DFT results

With DFT-HSE06, we obtain for monoclinic AlNbO4 (+1.5% uniaxial strain along [010]) a volume of 12 Å³ per atom.
Calculations on Zr4MoN5 (space group R-3m) with DFT-r2SCAN yield a volume of 12 Å³ per atom.
Calculations on Hf2Zr3N5 (space group #139) with DFT-PBEsol yield a volume of 12 Å³ per atom.
Calculations on Ag2CuF4 (space group #64) (-0.5% biaxial strain in the (001) plane) with SevenNet-0 (machine-learned potential) (remark: doubtful: it relaxed to a cell whose proportions differ from the given one's by over 8%) yield a volume of 16 Å³ per atom.
Calculations on Hf4NiAs (space group #124) with DFT-r2SCAN yield a volume of 19 Å³ per atom.
With MACE-MPA-0 (machine-learned potential), we obtain for BaSe2O (space group P-421m) a volume of 27 Å³ per atom.
Calculations on Mg2CdY3Cu3 (space group #38) (-1.5% biaxial strain in the (001) plane) with r2SCAN+D3(BJ)-ATM yield a volume of 20 Å³ per atom.
Calculations on 2H-AgGaO2 with DFT-PBEsol yield a volume of 12 Å³ per atom. When AgGaO2 (Pna21) is measured, the volume is 13.59 Å³/atom (293 K, diffraction).
With PET-OMat-S (machine-learned potential), we obtain for KAgH3 (space group #139) a volume of 14 Å³ per atom.
With rVV10, we obtain for WVTe4 (space group #8) a volume of 26 Å³ per atom.
With PET-OMat-S (machine-learned potential), we obtain for MgYPd4SnPb (space group #12) a volume of 19 Å³ per atom.
Calculations on Ba2LiO2F (space group R-3m) with r2SCAN+rVV10 yield a volume of 21 Å³ per atom.
With DFT-r2SCAN, we obtain for Mg4IrPtAl2 (space group P-6m2) a volume of 18 Å³ per atom.
With DFT-r2SCAN, we obtain for HfGeO4 (space group #115) a volume of 10 Å³ per atom. Experiment gives HfGeO4 (I41/a) a volume of 10.34 Å³/atom (diffraction).
Calculations on H4MnBi3NS6 (space group #146) with DFT-PBEsol yield a volume of 19 Å³ per atom.
With DFT-PBEsol, we obtain for Pb2SrCaTe4 (space group P2/m) a volume of 34 Å³ per atom.
With r2SCAN+D3(BJ), we obtain for C4H8N3O4P (space group P1) (at 1.5 GPa) a volume of 9 Å³ per atom. When C4H8N3O4P (P1) at ambient pressure is measured, the volume is 9.61 Å³/atom (293 K, diffraction).
Calculations on CoCu4 (space group #84) with EAM (force field) yield a volume of 12 Å³ per atom.
With DFT-PBEsol, we obtain for Ag2CdSiSeTe3 (space group P1) (P1 order with 42% unlike pairs) a volume of 29 Å³ per atom.
With DFT-r2SCAN, we obtain for SrCuAs (space group #194) a volume of 22 Å³ per atom.
With DFT-HSE06, we obtain for HfZr2SiC4 (space group P3m1) (at 10 GPa) a volume of 14 Å³ per atom.
Calculations on Mg7Cd (space group P-6m2) with MACE-MPA-0 (machine-learned potential) yield a volume of 22 Å³ per atom.
Calculations on Cd3PtGa3Ge2 (space group P-62m) with PET-MAD-S 1.6 (machine-learned potential) yield a volume of 19 Å³ per atom.
With DFT-PBEsol, we obtain for spinel ZnGa2O4 (space group #227) (+1.6% uniaxial strain along [001]) a volume of 10 Å³ per atom.
Calculations on Mo15Sn2Se19 (space group R-3c) with PET-MAD-S 1.6 (machine-learned potential) yield a volume of 22 Å³ per atom.
With WC, we obtain for defect zinc-blende Si3P4 a volume of 18 Å³ per atom.
Calculations on Ni2Co7 (space group #71) (+1% biaxial strain in the (100) plane) with MEAM (force field) yield a volume of 11 Å³ per atom.
Calculations on SnSe (space group #166) with rVV10 yield a volume of 30 Å³ per atom. In experiments on SnSe (Fm-3m), the volume is 27.27 Å³/atom (diffraction).
With DFT-PBEsol, we obtain for Fe3Pd5 (space group #123) (-0.8% uniaxial strain along [100]) a volume of 14 Å³ per atom.
With DFT-r2SCAN, we obtain for Zn3Ga2Se6 (space group R3) a volume of 24 Å³ per atom.
With DFT-HSE06, we obtain for Ru5Pt4Mn (space group P4/mmm) (remark: not the ground state; doubtful) a volume of 14 Å³ per atom.
With DFT-PBEsol, we obtain for Sc4BiS3 (space group #139) (-1% uniaxial strain along [110]) a volume of 19 Å³ per atom.